First-principles data

At the r²SCAN level, HfNb2ON4 in #36 shows a volume of 13.2 Å³/atom.

According to r2SCAN+U, BaFe2O4 in #14 has a volume of 15.8 Å³/atom. In the lab, BaFe2O4 (Cmc21) shows a volume of 15.40 Å³/atom (diffraction).